Computed values

tantalum ditelluride in Pmma, no spin
functional: r2SCAN+rVV10
theoretical density: 8.92 g/cc
density of states at the Fermi energy: 0.688 per eV per atom
expt.: TaTe2 (C2/m): density = 9.4 g/cm³

SmOI in P4/nmm
functional: PBE
cell volume per atom: 28.2 A^3/atom

TlFeI3 in Pnma
functional: r2SCAN+U
theoretical density: 6.05 g/cc
decomposition energy ΔE_d (compound minus competing phases): -10 meV per atom

S4O5F8 in P1
functional: r2SCAN+D4
decomposition energy ΔE_d (compound minus competing phases): 71 meV per atom

CaIr2P2 in P3121
functional: r2SCAN
formation energy from the elements: -1.03 eV/atom

Fe2O3 in Pbcn
functional: PBE
cell volume per atom: 15.9 A^3/atom
expt.: Fe2O3 (R-3c): volume = 10.06 Å³/atom (diffraction)

NaBaBO3 in C2/m
functional: PBE
cell volume per atom: 13.9 A^3/atom
expt.: volume = 13.51 Å³/atom (diffraction)

cadmium germanium phosphide in P-4m2
functional: r2SCAN
formation energy from the elements: -0.09 eV/atom
expt.: CdGeP2 (I-42d): formation enthalpy = -0.252 eV/atom